Task: estimate the PBE+D3 result for cubic lanthanum aluminum oxide ((001) in-plane biaxial strain of -2.25%, no out-of-plane cell relaxation).
Answer: calculated minimum vertical band gap 3.477 eV
In experiments on unstrained LaAlO3 (perovskite, R-3c), the band gap is 5.6 eV.

Task: estimate the LDA result for Ba2PbSb2 (Cmc21) (remark: doubtful: the gap is so narrow that the bands may be crossed or inverted).
Answer: calculated minimum vertical band gap 0.537 eV

Task: estimate the HSEsol result for trigonal Ge2SbScTe5 (No. 156) (+0.75% (0001) biaxial strain).
Answer: calculated minimum vertical band gap 0.656 eV

Task: estimate the SCAN result for rhombohedral BBr2O3RbZn2 (No. 155).
Answer: calculated minimum vertical band gap 4.452 eV
In the lab, it shows an optical gap of 5.79 eV (UV absorption edge).

Q: What does optB88-vdW give for monoclinic C8Si7Sn (No. 8) (+1% (001) biaxial strain)?
A: The calculated minimum vertical band gap is 1.514 eV.

Task: estimate the HSE06 result for GeSi3 (P-6m2) (+1.5% biaxial strain in the (11-20) plane).
Answer: calculated minimum vertical band gap 1.324 eV

Q: What does HSE06 give for rhombohedral Cl3Ge2Mg2N3 (No. 146) (+2.4% (10-10) biaxial strain)?
A: The calculated minimum vertical band gap is 2.948 eV.

Task: estimate the PBEsol result for rhombohedral AlLa2O6Y (No. 148).
Answer: calculated minimum vertical band gap 4.638 eV